crystal & space group & case & functional & remark & result & measured \\
\hline
Ca2TiSiO6 & P4/mmm, #123 & under uniaxial strain of -2.25% in the [001] direction & GGA-PBE & - & volume 10.4 Å³ per atom & unstrained Ca2TiSiO6 (Fm-3m): volume = 10.17 Å³/atom (diffraction) \\
α-BiFeO3 & - & under uniaxial strain of +0.8% in the [0001] direction & GGA-PBE & not the ground state & volume 12.5 Å³ per atom & unstrained BiFeO3 (R3c): volume = 12.36 Å³/atom (296 K, diffraction) \\
HfWO5 & I4mm, #107 & - & MACE-MPA-0 (machine-learned potential) & without LO-TO splitting & highest zone-center phonon frequency 924 cm⁻¹ & - \\
GeSi2O6 & C2, #5 & +1.6% (001) biaxial strain & GGA-PBEsol & - & mean electron effective mass 0.54 electron masses & - \\